Calculations on TeO3 (Pnma) with HSE12s+SOC yield a calculated band gap of 3.47 eV. Experimentally, TeO3 (VF3-type rhombohedral (phase I, beta-TeO3), R-3c) has a band gap of 3.25 eV (powder).
With DFT (r2SCAN), we obtain for HfZrTi2N4 (Pmm2) an E_f of -1.80 eV per atom.
With DFT-PBEsol, we obtain for Te₅Se (#1) a bulk modulus B_0 of 35 GPa.
Calculations on chalcopyrite magnesium silicon diphosphide (shear strain of +1.5% between the [100] and [001] directions) with DFT (r2SCAN) yield a ⟨d_NN⟩ of 2.323 Å, a shortest bond length from Si to its first coordination sphere of 2.248 Å and a maximum first-shell bond length around silicon of 2.258 Å.
Calculations on NiIn₄ (#221) with DFT (LDA) yield a cell volume per atom of 23.3 Å3/atom.
Calculations on Zr₂AgGa (#25) with DFT-PBEsol yield a softest optical mode frequency at q = 0 (negative if unstable) of 62.39 1/cm.
With MACE-MPA-0 (machine-learned potential), we obtain for Cs₂TaOBr₃Cl₂ (#42) an E_f of -1.87 eV per atom.
With DFT (r2SCAN), we obtain for BaFeO3 (Pm-3m) (-1.5% biaxial strain in the (001) plane) a density of states within about 0.2 eV of the Fermi energy of 0.137 states/eV per atom, a spin polarization near the Fermi level of 58.21 %, a largest local spin magnetic moment μ_spin of 3.429 μB, an E(ε) − E(0) of 4.530 meV/atom and a half-trace of the in-plane stress tensor (compression negative) of -4.060 GPa.